r²SCAN gives a (010)-oriented NiCu₂ surface [Immm] (14.1 Å thick layer) a surface formation energy of 2.10 J/m².
PBE+D3(BJ) gives a 2D form of PtPBr [P3m1] (2-layer stack) (remark: doubtful) a conduction band minimum below the vacuum level of 4.61 eV.
PBEsol gives a (010)-oriented Bi₂Se₃ surface [Pnma] (8.2 Å thick layer) a theoretical smallest direct gap of 1.271 eV. In experiments on bulk Bi2Se3 (rhombohedral, R-3m), the band gap is 0.3 eV (single crystal).
PBEsol gives a (001)-oriented ordered Ge₀.₅Si₀.₅O₂ surface [P2₁] (14.1 Å thick layer) a conduction band minimum below the vacuum level of 5.23 eV.
mBJ gives a Sn substitutional on Ga (Sn_Ga) in In₂GaAlO₄ [P3̄m1] (1/4 substitution) a theoretical max. energy gap near EF of 0.781 eV and a theoretical HOMO-LUMO gap of 0.000 eV.
r²SCAN predicts that CuIr [P4/mmm] has an electronic density of states near the Fermi level (within about 0.4 eV) of 1.285 states/eV per atom.
PBE gives a (010)-oriented Ta₄WTiC₆ surface [C2/m] (4.7 Å thick layer) a work function Φ of 4.19 eV.
PBE predicts that an In substitutional on Cd (In_Cd) (site 4 of 5) in ordered CdS₀.₂Te₀.₈ [Cm] (1/15 substitution) has a lattice constant a of 7.968 angstrom, a unit-cell edge length b of 4.599 angstrom, a lattice parameter c of 19.02 angstrom, an average bond length at the dopant site (4 nearest neighbors) of 2.927 angstrom and a change in average atomic volume of 1.225 %.
PBEsol predicts that a (001)-oriented HfZr₂N₃ surface [Immm] (4.8 Å thick layer) has an electronic density of states near the Fermi level (within about 0.2 eV) of 0.621 states/eV per atom.
HSEsol gives the (100) surface of anatase TiO2 [I41/amd] (5.7 Å film) a theoretical smallest direct gap of 4.094 eV. In the lab, bulk TiO2 (anatase, I41/amd) shows a smallest direct gap of 3.98 eV (experiment quoted from earlier work).
HSE06 predicts that a (100)-oriented MgTe₃ surface [P4̄2₁m] (11.7 Å thick layer) (remark: doubtful: the cells may differ in a second way, such as a distortion that only some of them made, so their differences needn't come from the stated change) has a VBM depth below vacuum of 5.53 eV.
PBEsol gives the (10-10) surface of wurtzite AlN [P63mc] (13.5 Å film) a conduction band minimum below the vacuum level of 2.98 eV. As measured, AlN (wurtzite, P63mc) has an electron affinity of 1.9 eV (298 K).
LDA predicts that a Ge substitutional on In (Ge_In) in InSb [P3m1] (1/18 substitution) has a theoretical HOMO-LUMO gap of 0.000 eV.
HSE06 predicts that TiVO₄ [I4̄m2] has a largest atomic spin magnetic moment of 0.816 μ_B.
PBE gives a (101̄0)-oriented TiNbRu₄Al₂ surface [R3̄m] (5.0 Å thick layer) an electronic density of states near the Fermi level (within about 0.2 eV) of 0.757 states/eV per atom.
PET-OMat-S (machine-learned potential) predicts that In₇P₂As₅ [R3m] has a G_Hill of 27.28 GPa, a polycrystalline Young's modulus (Hill) of 69.38 GPa, an elastic constant C11 of 92.49 GPa, an elastic constant C12 of 31.95 GPa, an elastic constant C13 of 26.73 GPa and an elastic constant C33 of 100.1 GPa.
r²SCAN predicts that a N substitutional on O (N_O) (site 3 of 3) in HfSn₃O₈ [C222] (x_N = 4.17%) has a lattice constant a of 5.653 angstrom, a unit-cell edge length b of 10.39 angstrom, a lattice parameter c of 5.653 angstrom, an average bond length at the dopant site (3 nearest neighbors) of 2.117 angstrom and a change in average atomic volume of 0.583 %.
PBE predicts that a 2D form of TaSe₂ [P6₃/mmc] (3-layer stack) has a total DOS at the Fermi energy of 0.904 states/eV per atom.
PBE gives a neutral Si monovacancy (V_Si) (site 8 of 8) in Si₂GeN₄ [P1] (supercell of 28 atoms) a net spin magnetization integrated over the cell of 4 μ_B and a largest atomic spin magnetic moment of 0.636 μ_B.
PBEsol predicts that a (100)-oriented Li₂CrF₆ surface [P4₂/mnm] (4.6 Å thick layer) has a work function Φ of 7.54 eV.
PBEsol predicts that a (100)-oriented γ-P₃N₅ surface (5.2 Å thick layer) has a conduction band minimum below the vacuum level of 4.95 eV.
PET-OMat-S (machine-learned potential) predicts that an In substitutional on Hg (In_Hg) (site 1 of 4) in ordered Mg₀.₂Hg₀.₈S [Cm] (1/12 substitution) has a substitution energy E_sub of -1.02 eV.
vdW-DF gives a (112̄0)-oriented K₄PtPd surface [R3̄m] (8.0 Å thick layer) a conduction band minimum below the vacuum level of 1.83 eV.
PBE predicts that a Sb substitutional on Sn (Sb_Sn) in TiSnO₄ [I4̄m2] (1/5 substitution) has a lattice constant a of 3.903 angstrom, a lattice parameter c of 10.31 angstrom, an average bond length at the dopant site (6 nearest neighbors) of 2.015 angstrom and a change in average atomic volume of 0.052 %.